Computed values

According to BEEF-vdW, substitutional chlorine on the selenium site in cubic Cu3MoSe4 in P-43m, cubic (1 of 16 replaced) (remark: doubtful: it includes the strain energy of another functional's geometry) has an energy of substitution of 0.6 eV.
According to DFT (r2SCAN), the (001) surface of Y2Pt2In3 in C2/m (13.6 Å film) has a work function of 4.1 eV.
At the DFT (r2SCAN) level, orthorhombic InCd3Ga2Zr10 in Fmm2, orthorhombic shows an average volume per atom of 22 A^3/atom.
At the MACE-MPA-0 (machine-learned potential) level, substitutional lithium on the gallium site (5-fold site) in monoclinic Ga3PtBa in C2/c, monoclinic (1 of 18 replaced) shows an energy of substitution of 0.7 eV.
At the MS-B86bl level, a neutral arsenic monovacancy in orthorhombic AlIn3As2Sb2 in Fmm2, orthorhombic (pure-element reservoirs, 32-atom supercell) (remark: doubtful: it includes the strain energy of another functional's geometry) shows a defect formation enthalpy ΔH_f of 2.5 eV.
According to DFT (r2SCAN), substitutional titanium on the niobium site (site 3 of 3) in monoclinic Mo6Nb5Ta in C2/m, monoclinic (1 of 10 replaced) has a lattice constant a of 7.873 angstrom, a b-axis length of 13.62 angstrom, a lattice parameter c of 4.544 angstrom, an average distance from the impurity site to the 8 nearest atoms of 2.786 angstrom and a relative variation of the volume per atom of -0.502 %.
According to AM05, a (0001)-oriented slab of elemental iron (approx. thickness 8 Å, Ni instead of the outermost Fe) has a work function of 4.6 eV.
At the DFT (LDA) level, tetragonal AuPd3Fe2 in P4/mmm, tetragonal shows a mean density of states in a window of roughly ±0.2 eV centred on E_F of 0.742 states/eV per atom, a spin polarization around the Fermi energy of -59.14 % and a highest spin magnetic moment among all atomic sites of 3.024 Bohr magnetons.
At the DFT (r2SCAN) level, a (100)-oriented slab of SnAg2 (approx. thickness 7 Å, Zr instead of the outermost Sn) shows a work function of 3.6 eV.
According to DFT (r2SCAN), substitutional phosphorus on the oxygen site (site 3 of 6) in rhombohedral In2Cd3O6 in R3m, rhombohedral (16.7% P-doped) has a lattice constant a of 3.552 angstrom, a lattice parameter c of 50.70 angstrom, an average distance from the impurity site to the 3 nearest atoms of 2.519 angstrom and a relative variation of the volume per atom of 12.16 %.
At the PET-OMat-S (machine-learned potential) level, a sheet of NbS2 in P-6m2 (1 layer) (remark: doubtful: it includes the strain energy of another functional's geometry) shows an E_form of -1.0 eV atom⁻¹.
At the DFT (PBEsol) level, a neutral Cl vacancy (site 3 of 3) in KMnCl3 in P-1 (30-atom cell) shows a total spin magnetic moment of the cell of 0.970 Bohr magnetons and a highest spin magnetic moment among all atomic sites of 4.147 Bohr magnetons.
At the DFT (r2SCAN) level, a (001)-oriented tetragonal NdSF surface in P4/nmm, tetragonal (thickness t = 13.6 Å) (remark: doubtful: the cell isn't fully relaxed) shows a magnetic moment per atom of 1.0 μ_B/atom.
At the SevenNet-0 (machine-learned potential) level, a neutral phosphorus monovacancy in tetragonal BPSe4 in I-4, tetragonal (pure-element reservoirs, 30-atom supercell) shows a defect formation enthalpy ΔH_f of 1.1 eV.
According to EAM (force field), a (001)-oriented monoclinic Ag4Pt7 surface in C2/m, monoclinic (thickness t = 20.1 Å) has a specific surface energy of 2.5 J/m².
At the DFT (PBEsol) level, substitutional zinc on the germanium site in hexagonal Y5Ge3C in P6_3/mcm, hexagonal (1 of 12 replaced) shows a mean density of states in a window of roughly ±0.4 eV centred on E_F of 0.535 states/eV per atom.
According to r2SCAN+D3(BJ), substitutional ruthenium on the gallium site in β-gallium(II) selenide (1 of 16 replaced) has an energy of substitution of 2.7 eV.
At the DFT (r2SCAN) level, a neutral Ge vacancy (site 1 of 7) in Ge7C in Imm2 (32-atom cell) shows a maximum host-atom displacement Δr_max of 0.408 angstrom.
At the r2SCAN+D3(BJ) level, N substituting for Se (next to 1 Pt and 2 Sn) in VSn2PtSe8 in P2/m (1 in 16) shows a lattice constant a of 5.803 angstrom, a b-axis length of 3.695 angstrom, a lattice parameter c of 12.90 angstrom, an average distance from the impurity site to the 3 nearest atoms of 2.149 angstrom and a relative variation of the volume per atom of -0.925 %.
According to DFT (PBEsol), rhombohedral NiPd3Sb8 in R-3, rhombohedral has an E_form of -0.3 eV atom⁻¹.
At the DFT (PBEsol) level, orthorhombic iron diantimonide in Pnnm, orthorhombic shows a lattice constant a of 5.775 angstrom, a b-axis length of 6.428 angstrom, a lattice parameter c of 3.118 angstrom, a mass per unit volume of 8.588 g cm⁻³, an average distance from each atom to its closest neighbor of 2.525 angstrom and a smallest interatomic separation of 2.525 angstrom. As measured, FeSb2 (Pnnm) has a = 5.821, b = 6.51, c = 3.167 Å (marcasite, 20 K, synchrotron powder XRD, on the paper's own axes) and a density of 8.16 g/cm³ (loellingite, 298 K).
According to DFT (PBEsol), a (11-20)-oriented hexagonal RuMoNbC surface in P-6m2, hexagonal (thickness t = 4.5 Å) has a mean density of states in a window of roughly ±0.2 eV centred on E_F of 0.911 states/eV per atom.
At the optB86b-vdW level, a (010)-oriented slab of Mg2BN2Br (with a thickness of about 10 Å) shows a valence band maximum below the vacuum level of 5.4 eV.
According to HISS, substitutional arsenic on the germanium site in hexagonal Cu4Mn3Ge2 in P-62m, hexagonal (1 of 6 replaced) has a mean density of states in a window of roughly ±0.4 eV centred on E_F of 0.224 states/eV per atom, a spin polarization around the Fermi energy of -9.90 % and a highest spin magnetic moment among all atomic sites of 4.084 Bohr magnetons.